Calculations on layered hexagonal AlN ((10-10) plane strained biaxially by +0.75%) with HSE06@PBE yield a calculated band gap of 4.43 eV. When unstrained AlN (wurtzite, P63mc) is measured, the band gap is 6.2 eV (298 K).
Calculations on PbBi2HfO6 in Pmm2 with PBEsol+U yield a calculated band gap of 0.84 eV.
With PBEsol, we obtain for SnSi3O8 in Immm (-1% biaxial strain in the (001) plane) a calculated band gap of 3.48 eV.
Calculations on SrBrI in #156 with HSE06@PBE yield a calculated band gap of 5.04 eV. Measurements on SrBrI (Pnma) find an optical gap of 5.7 eV (78 K).
Calculations on ordered Ta1.5Nb0.5Se8I in #22 (+2% [001] uniaxial strain, lateral dimensions fixed) with PBEsol yield a calculated band gap of 0.23 eV.
With r2SCAN+rVV10, we obtain for Cu3Au3Sn2 intermetallic in #166 a calculated band gap of 0.00 eV.
With SCAN, we obtain for SnPb3C2Ge2 in #156 a calculated band gap of 0.00 eV.
With r²SCAN, we obtain for a two-dimensional crystal of BiCl3 (bismuth chloride) a calculated band gap of 3.76 eV.
Calculations on MgEu intermetallic in #221 (-3% [001] uniaxial strain, lateral dimensions fixed) with r²SCAN yield a calculated band gap of 0.00 eV.
Calculations on La3Ni4Si4 in Immm with PBEsol yield a calculated band gap of 0.00 eV. When La3Ni4Si4 (Immm) is measured, the band gap is 0 eV (a metal, no gap).
With LDA, we obtain for YAlO3 (yttrium aluminum oxide) in #74 (uniaxially strained by -2.25% along [100]) a calculated band gap of 4.27 eV.
Calculations on ordered In0.25Ga0.25Al0.5As0.25Sb0.75 in #6 (uniaxially strained by -2% along [010]) with PBE yield a calculated band gap of 0.00 eV.
Calculations on Lu2ScAlO6 (lutetium scandium aluminum oxide) in #187 with HSE06 yield a calculated band gap of 4.85 eV.
Calculations on Mn5Pd intermetallic in #164 (fixed Co5Pd cell) with PBE (remark: doubtful) yield a calculated band gap of 0.00 eV.
Calculations on a two-dimensional crystal of ordered Sn0.5Ge0.5S0.5Se0.5 with HSE06 yield a calculated band gap of 1.39 eV.
With PBE, we obtain for ScIn2GaO6 (scandium indium gallium oxide) in #146 ((0001) plane strained biaxially by -3.6%) a calculated band gap of 2.39 eV.
With r²SCAN, we obtain for BaCaHf2O6 in P4/mmm a calculated band gap of 4.15 eV.
With LDA, we obtain for Mo4Se3 (molybdenum selenide) in #166 a calculated band gap of 0.00 eV.
Calculations on LuNbO4 in P-4m2 with GW (G0W0 from PBE) (remark: doubtful: the step to a band edge, which was taken from another method's bands, may not hold here) yield a calculated band gap of 1.14 eV.
With GW (G0W0 from PBE), we obtain for cubic BaZrO3 (under an applied pressure of 3 GPa) a calculated band gap of 4.57 eV. In the lab, BaZrO3 (perovskite, Pm-3m) at ambient pressure shows a band gap of 5.0 eV (powder, optical spectroscopy).
Calculations on NaBiS2 (sodium bismuth sulfide) in #141 with HSE06@PBE yield a calculated band gap of 1.16 eV. Measurements on NaBiS2 (alloy, Fm-3m) find a band gap of 1.4 eV (nanostructure, optical absorption).
Calculations on TiZrO4 in R-3m with PBEsol yield a calculated band gap of 1.55 eV. As measured, TiZrO4 (alloy, Pbcn) has a band gap of 3.65 eV (diffuse reflectance at room temperature).
With HSE06, we obtain for LiAlHf2O6 (lithium aluminum hafnium oxide) in #25 a calculated band gap of 3.84 eV.
With GFN1-xTB (tight binding), we obtain for Si3CGe2 in #44 (uniaxially strained by -2% along [010]) a calculated band gap of 0.00 eV.
Calculations on AlB3N4 in #44 with HSE06@PBE yield a calculated band gap of 3.91 eV.
With HSE06@PBE, we obtain for PtS2 (platinum sulfide) in #227 a calculated band gap of 2.05 eV. As measured, PtS2 (P-3m1) has a band gap of 0.95 eV.
With PBE0@PBE, we obtain for SrAl2ZrO6 (strontium aluminum zirconium oxide) in #121 (under an applied pressure of 5 GPa) a calculated band gap of 5.44 eV.
Calculations on BaNaAgSnSe4 in #5 (under an applied pressure of 2 GPa) with HSE06@PBE yield a calculated band gap of 1.57 eV.
With HSE06@PBE, we obtain for Y2HfGeO7 in #8 (uniaxially strained by +0.8% along [010]) a calculated band gap of 6.06 eV.
With GW (G0W0 from PBE), we obtain for FeAsS in #14 a calculated band gap of 1.05 eV. When FeAsS (P21/c) is measured, the band gap is 0.78 eV.
With SCAN, we obtain for Ba2FeNbO6 in P4/mmm (remark: not the ground state) a calculated band gap of 0.00 eV.
Calculations on CdHgS2 in P3m1 (P3m1 order with 50% unlike pairs) with HSE06 yield a calculated band gap of 1.24 eV.